AuRu2Sc3 (P4/mmm); HISS; calculated Eg 0.00 eV
NiPdSi (P-62m); OFR2; calculated Eg 0.00 eV
ScAu2Al (Fm-3m); HSE06 hybrid DFT; calculated Eg 0.00 eV [expt.: band gap 0 eV (a metal, no gap)]
Si4C (I41/amd), (101) surface, 10.4 Å film; HSE12s; calculated Eg 0.00 eV [expt.: Si0.8C0.2 (alloy, amorphous): band gap 2.0 eV (film, plasma-deposited from SiH4 and C2H4)]
Rb4FrH5 (Immm), (100) slab, film 6.4 angstroms in thickness; HSE06 hybrid DFT; calculated Eg 2.58 eV
CuMg2Ca2 (R-3m); DFT (PBEsol); calculated Eg 0.00 eV
LiNbO3-type magnesium titanate (R3c), (11-20) slab, film 5.1 angstroms in thickness; HSE06 hybrid DFT; calculated Eg 5.05 eV [expt.: bulk MgTiO3 (geikielite, R-3): band gap 3.7 eV]
CuAuBa2 (Fm-3m), (110) slab, film 11.0 angstroms in thickness; HSE12s; calculated Eg 0.00 eV
RhInNa2Se4 (P2/m); HSE06 hybrid DFT; calculated Eg 1.16 eV
Ni2La3N3P2 (I4/mmm), (100) slab, film 7.5 angstroms in thickness; HSE06 hybrid DFT; calculated Eg 0.00 eV
InTi4SiC2 (P-6m2), (11-20) slab, film 6.1 angstroms in thickness; r2SCAN meta-GGA; calculated Eg 0.00 eV
Sn3Ca12SiO4 (Im-3m); PBE0; calculated Eg 1.00 eV